| crystal | space group | system | functional | remark | result | experiment |
|---|---|---|---|---|---|---|
| ZnCoMn2O4 | P-42m, no. 111 | - | r²SCAN+U | - | computed minimum direct band gap 1.25 eV | - |
| K2ZrF6 | C2/c, no. 15 | - | r²SCAN | - | formation energy per atom -3.70 eV/atom | - |
| Ru5Be3 | I4/mcm | - | LDA | - | formation energy per atom -0.02 eV/atom | - |
| CoMnPdF6 | P312 | - | r²SCAN+U | - | V/N 12.7 A^3/atom | - |
| Ta5VSe3 | Pmmn | no spin | r²SCAN+rVV10 | - | theoretical density 11.93 g cm⁻³; cohesive energy Ec 6.60 eV/atom; electronic DOS g(EF) 0.62 per eV per atom | - |
| Cr3MoO8 | Cmmm, no. 65 | - | r²SCAN+U | - | V/N 10.1 A^3/atom | - |
| CaMn2PdO6 | Cmmm | - | r²SCAN+U | - | theoretical density 5.47 g cm⁻³; E_compound − E_competing phases 31 meV per atom | - |
| glaserite-type K3ScV2O8 | - | - | GGA-PBEsol | - | V/N 15.1 A^3/atom | volume = 15.36 Å³/atom (293 K, diffraction) |
| ScWO4 | P-1, no. 2 | - | r²SCANh | - | magnetic moment per atom 0.00 μ_B/atom | - |
| WIr4Cu5 | P4/mmm, no. 123 | - | GGA-PBE | - | V/N 13.4 A^3/atom | - |
| Co2P | P-62m, no. 189 | - | GGA-PBE | - | magnetic moment per atom 0.36 μ_B/atom | - |
| Hg3Te2I2 | C2, no. 5 | - | rev-vdW-DF2 | - | V/N 36.8 A^3/atom | Hg3Te2I2 (C2/c): volume = 34.77 Å³/atom (diffraction) |
| Cs2GeI2Cl2 | Fmm2, no. 42 | - | HSEsol | - | formation energy per atom -1.40 eV/atom | - |
| Rb3CuO3 | Cmcm, no. 63 | - | r²SCAN | the magnetic order is undecided | maximum local magnetic moment 0.77 Bohr magnetons; μ0M 0.00 T; lowest energy among non-FM spin configurations, referenced to FM -1 meV per magnetic atom | - |
| MnGa3As4 | I-42m, no. 121 | - | GGA-PBE | - | magnetic moment per atom 0.50 μ_B/atom | - |
| CoMn2O4 | Imma | - | r²SCAN+U+rVV10 | - | magnetic moment per atom 0.71 μ_B/atom | CoMn2O4 (spinel): saturation moment per atom = 0.014 μB (4 K) |
| KMgH3 | Pm-3m | start: HSE06 | derived from G0W0 from HSE06 | - | Eg(G0W0) − Eg(HSE06) 1.85 eV | - |
| LaNiIr3Be4 | P4/mmm, no. 123 | - | r²SCAN | - | K0 168 GPa | - |
| double perovskite CaMnTi2O6 | P4_2mc, no. 105 | - | r²SCAN+U | - | theoretical density 4.41 g cm⁻³; E_compound − E_competing phases 14 meV per atom | - |
| CoMn2F6 | P2_1/c, no. 14 | - | r²SCAN+U | - | theoretical density 4.18 g cm⁻³; E_compound − E_competing phases 4 meV per atom | - |
| LiMo2S4F | P3m1 | - | r²SCAN+rVV10 | - | magnetic moment per atom 0.00 μ_B/atom | - |
| NaNbF6 | Fm-3m | - | GGA-PBE | - | magnetic moment per atom 0.00 μ_B/atom | - |
| YCo3Zn2 | P6/mmm, no. 191 | - | PET-OMat, harmonic, on a structure that the potential relaxed and DFT didn't | - | MLIP-predicted lowest ω_opt(Γ) (< 0 if imaginary) 29 cm^-1; highest Γ-point phonon frequency without LO-TO splitting (machine-learning potential) 295 cm^-1; MLIP-predicted frequency of the softest cell-doubling mode (negative for an unstable mode) 31 cm^-1; wavenumber of the largest imaginary mode from a machine-learned force field (written as negative, 0 if absent) 0 cm^-1; highest phonon wavenumber calculated with a machine-learning force field 301 cm^-1; MLIP-predicted mean phonon wavenumber 163 cm^-1 | - |
| LuBiF6 | P-6 | - | DD-r²SCANH with spin-orbit coupling | - | Eg^dir − Eg (DD-r2SCANH) 0.39 eV | - |